Simulation summary

| Formula | Space group | Case | experiment | Method | Remark | Result |
|---|---|---|---|---|---|---|
| GaInAlN3 | Imm2 | - | - | GGA-PBEsol | - | density 6.886 g/cc; avg. NN distance rNN 2.072 Å; lattice parameter along the a axis 3.038 Å; lattice constant b 4.367 Å; length of lattice vector c 9.217 Å; average distance from the Ga site to its 6 nearest neighbors 2.158 Å |
| Cu3TaSe4 | P-43m | - | - | GGA-PBEsol | - | lowest Γ-point phonon frequency excluding acoustic modes (imaginary reported as negative) 70.99 1/cm |
| vacancy-ordered double perovskite Rb2SnBr6 | Fm-3m | - | - | GGA-PBE | - | theoretical bandgap 1.0 eV |
| Ga4PAs2Sb | Pmm2 | - | - | GGA-PBEsol | - | cell volume per atom 23 A^3/atom |
| Pt2MnO4 | Fd-3m | - | - | PBE+U | - | net magnetic moment μ 0.5 μB per atom |
| iron orthovanadate-II | - | - | volume = 11.86 Å³/atom (diffraction) | GGA-PBEsol | - | cell volume per atom 12 A^3/atom |
| Cu2ZrP2 | P-3m1 | -0.8% equibiaxial strain in (0001) | - | GGA-PBEsol | - | electronic DOS in a window of about ±0.2 eV centered on the Fermi energy 0.148 states/eV per atom; strain energy Es 1.853 meV/atom; average in-plane stress (tensile positive) -2.269 GPa |
| CaSnO2 | R3m | - | - | MACE-MPA-0 (machine-learned potential) | - | cell volume per atom 17 A^3/atom |
| Ta2O5 (ditantalum pentoxide) | Pmmn | - | - | GGA-PBEsol | doubtful | avg. NN distance rNN 1.914 Å; shortest interatomic distance involving Ta 1.881 Å |
| Cd2STe | P-4m2 | +1.5% equibiaxial strain in (110) | - | Stillinger-Weber (force field) | - | cell volume per atom 30 A^3/atom |
| MgZn4S5 | R3m | +3% biaxial strain in the (0001) plane | - | PBE+D4 | - | theoretical Eg^dir 1.837 eV |
| GaSBr | Pmmn | uniaxially strained by -2.4% along [010] | - | PBE+D3(BJ) | - | lattice parameter along the a axis 3.555 Å; lattice constant b 4.931 Å; length of lattice vector c 7.820 Å; density 4.401 g/cc; avg. NN distance rNN 2.469 Å; shortest S–neighbor distance in the first coordination shell 2.425 Å |
| KBiTe2 | R-3m | +0.8% biaxial strain in the (0001) plane | - | WC | - | conduction-band effective mass 0.14 m0 |
| CaIn2 | P63/mmc | +1.2% equibiaxial strain in (0001) | - | LDA | - | cell volume per atom 26 A^3/atom |
| Cd5SeTe4 | I4/mmm | external pressure of 2 GPa | - | r²SCAN | - | electronic DOS in a window of about ±0.2 eV centered on the Fermi energy 0.349 states/eV per atom |
| Al8Te3Se3S2 | P3m1 | - | - | MACE-MPA-0+D3(BJ) (machine-learned potential) | - | elastic stiffness c44 10.15 GPa |